{"compound": "MnCoNi₂", "space_group": "Pmmm, no. 47", "method": "MEAM (force field)", "remark": "without LO-TO splitting", "highest Γ-point phonon frequency [cm^-1]": 292}
{"compound": "InGaS₂", "space_group": "P6₃mc, no. 186", "system": "2D sheet, 1 layer thick", "method": "PBE+D3", "remark": "doubtful: it includes the strain energy of another functional's geometry", "enthalpy of formation [eV per atom]": -0.6}
{"compound": "CdPdO₂", "space_group": "Pmna, no. 53", "method": "PBE", "average electron effective mass [m₀]": 0.56}
{"compound": "CdO (cadmium(II) oxide)", "system": "(110) surface slab, t ≈ 9 Å, outermost Cd atoms replaced with Mg", "method": "WC", "electron affinity χ [eV]": 4.2}
{"compound": "GaNbO₄ (gallium niobate)", "space_group": "C2/m, no. 12", "system": "(100) face, 17.9 Å thin film", "method": "LDA", "theoretical band gap [eV]": 3.2}
{"compound": "TeO₂ (tellurium dioxide)", "space_group": "P4₃2₁2, no. 96", "system": "(100) face, 9.6 Å thin film", "method": "PBEsol", "valence band maximum below the vacuum level [eV]": 5.7}
{"compound": "CaBe2As2", "space_group": "P-3m1", "system": "(11-20) surface, 9.5 Å film", "method": "HSE06", "valence band maximum below the vacuum level [eV]": 4.3}
{"compound": "HfVGe(001)", "space_group": "I4/mmm, no. 139", "system": "14.4 Å thin film", "method": "PET-MAD-S 1.6 (machine-learned potential)", "surface energy σ [J m⁻²]": 1.9}
{"compound": "SrPtIn2", "space_group": "Cmcm", "system": "(001) surface, 4.0 Å film", "method": "PBEsol", "theoretical band gap [eV]": 0.0}
{"compound": "In₂GaPAs₂(11-20)", "space_group": "P3m1, no. 156", "system": "8.4 Å thin film", "method": "r²SCAN", "electron affinity χ [eV]": 4.0}
{"compound": "L10 NiCu(110)", "system": "3.5 Å thin film", "method": "PBE", "remark": "doubtful", "N(E) within ~0.2 eV of E_F [states/eV per atom]": 1.869}
{"compound": "Li₂PdIn(110)", "space_group": "F-43m, no. 216", "system": "6.7 Å thin film", "method": "LDA", "N(E) within ~0.2 eV of E_F [states/eV per atom]": 0.489}
{"compound": "AgCoO₂ (silver cobalt oxide)", "space_group": "R-3m, no. 166", "system": "(11-20) face, 8.5 Å thin film", "method": "PBEsol", "E_vac − E_F [eV]": 4.5}
{"compound": "willemite-II silicon nitride", "space_group": "I-43d, no. 220", "system": "neutral Hᵢ, supercell of 28 atoms", "method": "LDA", "maximum atomic displacement in the host lattice [angstrom]": 0.091}
{"compound": "MgZnSe₂", "space_group": "P3m1, no. 156", "method": "PET-MAD-S 1.6 (machine-learned potential)", "remark": "without LO-TO splitting", "highest Γ-point phonon frequency [cm^-1]": 294}
{"compound": "AlInAsSb", "space_group": "Pmm2", "method": "PBEsol", "energy of mixing ΔE_mix (reference states: In₂AsSb and Al₂AsSb, both in space group P-4m2) [meV/atom]": 9.646}
{"compound": "alpha-silver difluoride", "experiment": "a = 5.073, b = 5.529, c = 5.813 Å (diffraction, on the paper's own axes), density = 5.942 g/cm³ (293 K)", "method": "PBE+D3(BJ)", "a-axis length [angstrom]": 5.247, "b [angstrom]": 5.672, "lattice parameter c [angstrom]": 5.811, "D_calc [g cm⁻³]": 5.601, "mean nearest-neighbour (NN) spacing [angstrom]": 2.106, "avg. interlayer spacing [angstrom]": 2.906}
{"compound": "La₃Sc₂GaTe₉", "space_group": "P31m, no. 157", "method": "vdW-DF-cx", "remark": "doubtful: it includes the strain energy of another functional's geometry", "energy of mixing ΔE_mix (reference states: LaScTe₃ and LaGaTe₃, both in space group P3m1) [meV/atom]": 7.102}
{"compound": "ScZrGa2Ge2", "space_group": "Amm2", "method": "PBEsol", "N(E) within ~0.4 eV of E_F [states/eV per atom]": 0.418}
{"compound": "GeTe (germanium monotelluride)", "space_group": "P6₃/mmc, no. 194", "system": "(10-10) face, 18.4 Å thin film", "method": "PBEsol", "mean nearest-neighbour (NN) spacing [angstrom]": 2.881, "film thickness (nucleus to nucleus) [angstrom]": 16.47, "smallest interatomic separation [angstrom]": 2.820}
{"compound": "Nb₂CN(11-20)", "space_group": "P3m1, no. 156", "system": "6.5 Å thin film", "method": "PBE", "E_vac − E_F [eV]": 3.8}
{"compound": "HfZrO₄ (HZO)", "space_group": "P2₁/m, no. 11", "system": "(010) face, 7.2 Å thin film", "method": "PBE", "theoretical band gap [eV]": 3.6}
{"compound": "rutile chromium dioxide", "space_group": "P4₂/mnm, no. 136", "system": "Ga_Cr, 1 out of 8", "method": "r²SCAN", "a-axis length [angstrom]": 4.426, "lattice parameter c [angstrom]": 2.922, "average bond length at the dopant site (6 nearest neighbors) [angstrom]": 1.953, "change in average atomic volume [%]": 0.462}
{"compound": "GaBiSb₆Se₄Te₈", "system": "2D sheet", "method": "PBEsol", "enthalpy of formation [eV per atom]": -0.2}
{"compound": "CaIrS₂O", "space_group": "Cmcm, no. 63", "method": "PBE", "mean bond length at the S site for 2-fold coordination [angstrom]": 2.357}
{"compound": "HfSSe", "space_group": "P3m1, no. 156", "system": "2D sheet, layer count 5", "method": "HSE06@PBE", "valence band maximum below the vacuum level [eV]": 6.1}
{"compound": "CaMg₂", "space_group": "P6₃/mmc, no. 194", "method": "r²SCAN", "N(E) within ~0.4 eV of E_F [states/eV per atom]": 0.603}
{"compound": "TiPt3", "system": "(111) film, about 9 Å thick", "method": "PBEsol", "a-axis length [angstrom]": 5.513, "mean nearest-neighbour (NN) spacing [angstrom]": 2.626, "z_max − z_min of the atomic positions [angstrom]": 6.752}
{"compound": "Bi₂InSbS₂Te₄", "space_group": "Pm, no. 6", "system": "2D sheet, layer count 3", "method": "SevenNet-0+D3(BJ) (machine-learned potential)", "cleaving energy [J m⁻²]": 0.4}
{"compound": "AuIn₂Sn₂(001)", "space_group": "C2/m, no. 12", "system": "12.7 Å thin film", "method": "PBE", "surface energy σ [J m⁻²]": 0.3}
{"compound": "Sc2GaBAl4N8", "space_group": "I-4m2", "method": "PBEsol", "remark": "doubtful: the cell and its end members may not have kept one structure", "energy of mixing ΔE_mix (reference states: ScGaAl₂N₄ and ScBAl₂N₄, both in space group P-42m) [meV/atom]": 35.24}
{"compound": "MgPb2", "space_group": "P-6m2", "system": "Sb substituting for Pb (next to 6 Mg and 6 Pb), 1 in 16", "method": "PBEsol", "a-axis length [angstrom]": 3.483, "lattice parameter c [angstrom]": 15.54, "average bond length at the dopant site (12 nearest neighbors) [angstrom]": 3.314, "change in average atomic volume [%]": -0.498}